Computed values

- AuCuPd [P2/m], superlattice period 1 + 1: r²SCAN heat of formation -0.1 eV/atom
- InGaNAs [Pm], 1 + 1 superlattice: LDA mean atomic volume 19 Å³/atom
- ordered GeS0.75SeTe0.25 [P3m1]: rev-vdW-DF2 DOS within ~0.4 eV of E_F 0.366 states/eV per atom
- AsBiLi2Mg2 [P4mm], superlattice period 1 + 1: GGA-PBEsol heat of formation -0.5 eV/atom
- AgAuLi2O4Pd2 [Pmm2], superlattice period 1 + 1: GGA-PBE crystallographic density D_x 7.692 g/cc, ⟨d_NN⟩ 2.072 Å, a-axis lattice constant 3.006 Å, length of lattice vector b 4.440 Å, lattice parameter c 9.633 Å, mean nearest-neighbour (NN) distance of silver for a coordination number of 2 2.243 Å
- BiCd2Cl [P-6m2]: PET-MAD-S 1.6 (machine-learned potential) heat of formation -0.4 eV/atom
- ordered ZrMo0.5W0.5Ge2Si2 [Pmc21], superlattice period 2 + 2: r²SCAN crystallographic density D_x 7.634 g/cc, ⟨d_NN⟩ 2.732 Å, a-axis lattice constant 4.722 Å, length of lattice vector b 9.519 Å, lattice parameter c 8.373 Å, mean nearest-neighbour (NN) distance of tungsten for a coordination number of 10 2.758 Å
- molybdenum(IV) selenide (MoSe2), free-standing 2D crystal, double layer, 180° relative rotation, Se facing a hollow of the other layer: PET-OMAD-S+D3(BJ) (machine-learned potential) bilayer E_bind per unit area 0.823 J/m^2
- gallium monoselenide (GaSe), free-standing 2D crystal, double layer, interlayer rotation 180°, Se at the Ga top site: LDA electron affinity (EA) 4.1 eV
- cesium thallium trichloride (CsTlCl3) [Fm-3m]: PET-OMAD-S (machine-learned potential) mean atomic volume 34 Å³/atom
- PtSe4Sn [C2/m]: rev-vdW-DF2 mean atomic volume 24 Å³/atom
- AsSbSe2Te, free-standing 2D crystal: r²SCAN computed bandgap energy 0.9 eV
- ordered In0.25Ga0.25Al0.5P [P-4m2], superlattice period 3 + 3: HSE06@PBE computed bandgap energy 2.2 eV
- AuCsTe [Pmma]: GGA-PBEsol crystallographic density D_x 6.578 g/cc, ⟨d_NN⟩ 2.980 Å, a-axis lattice constant 5.896 Å, length of lattice vector b 5.398 Å, lattice parameter c 7.257 Å, mean nearest-neighbour (NN) distance of cesium for a coordination number of 12 3.958 Å; vs observed: a = 6.211, b = 5.327, c = 7.172 Å (diffraction, on the paper's own axes)
- Ag5CuInSn [Pmm2], 1 + 1 superlattice: PET-MAD-S 1.6 (machine-learned potential) mean atomic volume 18 Å³/atom
- ordered GaSb0.25P0.25As0.5 [Pc], superlattice period 2 + 2: GGA-PBEsol (remark: doubtful: the gap is so narrow that the bands may be inverted) CBM effective mass 0.03 m0